Simulation summary

Q: What does PBEsol give for lacunar spinel GaMo₄S₈ (001) [F4̄3m] (4.8 Å thick layer)?
A: The electronic DOS in a window of about ±0.2 eV centered on the Fermi energy is 0.367 states/eV per atom, the spin polarization ratio near the Fermi energy is 3.07 % and the maximum site-projected spin moment is 0.091 Bohr magnetons.

Task: estimate the PBE result for the (11-20) surface of WAlN2 [P3m1] (9.0 Å film).
Answer: electronic DOS in a window of about ±0.2 eV centered on the Fermi energy 0.269 states/eV per atom

In experiments on FeO (Fm-3m), the ordered moment is 4.03 μB (for Fe, for the composition Fe₀.₉₉O, at 8 K, by neutron diffraction, on a powder).
Task: estimate the PBEsol result for FeO [P4₂/mmc] (remark: not the ground state).
Answer: electronic DOS in a window of about ±0.2 eV centered on the Fermi energy 0.980 states/eV per atom, spin polarization ratio near the Fermi energy -69.56 % and maximum site-projected spin moment 1.979 Bohr magnetons

Task: estimate the PBE result for B1 NZr (110) (8.1 Å thick layer).
Answer: electronic DOS in a window of about ±0.2 eV centered on the Fermi energy 0.509 states/eV per atom